Formula; Symmetry; Theory; Volume [Å³/atom]; expt.
orthorhombic MgO (magnesium oxide); Cmc21; PET-OMAD-S (machine-learned potential); 12; MgO (Fm-3m): volume 9.34 Å³/atom (296 K, diffraction)